DFT results

crystal & symmetry & system & method & remark & top zone-centre optical mode [1/cm] & expt. \\
\hline
Be2Cd2HgSe5 & R3m, rhombohedral & fixed Cd2HgBe2S5 cell & SevenNet-0+D3(BJ) (machine-learned potential) & without LO-TO splitting & 485 & - \\
beta-BW & - & +1% uniaxial deformation along [001], cell otherwise fixed & r²SCAN & without LO-TO splitting & 645 & - \\
AlGaO2S2Zn & C2, monoclinic & biaxially strained by -2% in the (001) plane & MACE-MPA-0 (machine-learned potential) & without LO-TO splitting & 695 & - \\
B2 AlNi & - & [110], [001] shear strain component = +1.5% & CHGNet 0.3.0 (machine-learned potential) & without LO-TO splitting & 179 & - \\
Br4Na2Sn & Cmmm, orthorhombic & - & MACE-MPA-0 (machine-learned potential) & without LO-TO splitting & 172 & - \\
ordered Ga0.75Al0.25As0.5Sb0.5 & Pmm2, orthorhombic & - & optPBE-vdW & without LO-TO splitting & 332 & - \\
AuF2 & Cmce, orthorhombic & under uniaxial strain of +1% in the [001] direction & vdW-DF2 & doubtful: the differences between the cells may be largely numerical noise or rounding; without LO-TO splitting & 429 & - \\
Cu4HfY & P4/mmm, tetragonal & - & PBEsol & without LO-TO splitting & 205 & - \\
Ba2NiSeO6 & Fm-3m & - & PET-OMat-S (machine-learned potential) & not the ground state; without LO-TO splitting & 596 & - \\
stannite Ag2S4SnZn & - & biaxially strained by -0.5% in the (110) plane & PET-OMAD-S (machine-learned potential) & without LO-TO splitting & 331 & - \\
Ag4Te4Ti & I-42m, tetragonal & - & PET-OMAD-S+D3(BJ) (machine-learned potential) & without LO-TO splitting & 252 & - \\
HfSe3Sr & P-1, triclinic & - & PET-MAD-S 1.6 (machine-learned potential) & without LO-TO splitting & 222 & - \\
ordered Hg0.75Zn0.25S0.25Te0.75 & R3m, rhombohedral & - & LDA & without LO-TO splitting & 279 & - \\
BaFNSr & R3m, rhombohedral & - & PBEsol & without LO-TO splitting & 436 & - \\
AlHfSe & P4/nmm, tetragonal & - & HISS & without LO-TO splitting & 402 & - \\
ordered Ba0.5Ca0.5IrGe3 & Amm2, orthorhombic & - & r²SCAN & without LO-TO splitting & 246 & - \\
monoclinic Ga2O3 & - & at a pressure of 5 GPa & PBEsol & without LO-TO splitting & 756 & Ga2O3 (monoclinic beta, C2/m) at ambient pressure: highest zone-centre phonon 766.7 cm⁻¹ (single crystal, 300 K, Raman scattering) \\
Rh3Si & P4/mmm, tetragonal & - & MACE-MPA-0 (machine-learned potential) & without LO-TO splitting & 320 & - \\
Al2AuBaPt & I4mm, tetragonal & - & MACE-MPA-0 (machine-learned potential) & without LO-TO splitting & 282 & - \\
AuHfTa & P4/nmm, tetragonal & - & PBEsol & without LO-TO splitting & 175 & - \\
hcp Co & - & [1-100], [0001] shear strain component = +1.5% & HSE06 & doubtful: it relaxed to a cell whose proportions differ from the given one's by over 8%; without LO-TO splitting & 41 & - \\
C6Mo3Si2Ti & P3m1, trigonal & under uniaxial strain of +0.75% in the [0001] direction & PBEsol & without LO-TO splitting & 748 & - \\
LaO4Y & P1, triclinic & biaxially strained by +3% in the (010) plane & PBEsol & without LO-TO splitting & 851 & - \\
FePt5 & Cmmm, orthorhombic & - & PET-OMat-S (machine-learned potential) & without LO-TO splitting & 191 & - \\
RuPtGa2 & P4/mmm & - & PET-OMat-S (machine-learned potential) & without LO-TO splitting & 220 & - \\
C2Hf3N2Nb & P4/mmm, tetragonal & - & PET-OMat-S (machine-learned potential) & without LO-TO splitting & 586 & - \\
ordered Cd2PbSe1.5S0.5Te & C2, monoclinic & - & PBEsol & without LO-TO splitting & 253 & - \\
ordered ZrS0.5Se0.5Te & Imm2, orthorhombic & - & LDA & without LO-TO splitting & 276 & - \\
CaAl2Ge2O8 & P-3 & - & r²SCAN & without LO-TO splitting & 1080 & - \\
CsLuO2 & P6_3/mmc, hexagonal & fixed RbLuO2 cell & r2SCAN+D3(BJ)-ATM & without LO-TO splitting & 533 & - \\
FeGeK2Te4 & I-42m, tetragonal & under uniaxial strain of +1% in the [001] direction & SevenNet-l3i5+D3(BJ) (machine-learned potential) & without LO-TO splitting & 201 & - \\
pyrochlore Lu2O7Ti2 & - & biaxially strained by +1% in the (001) plane, cell otherwise fixed & r²SCAN & without LO-TO splitting & 787 & - \\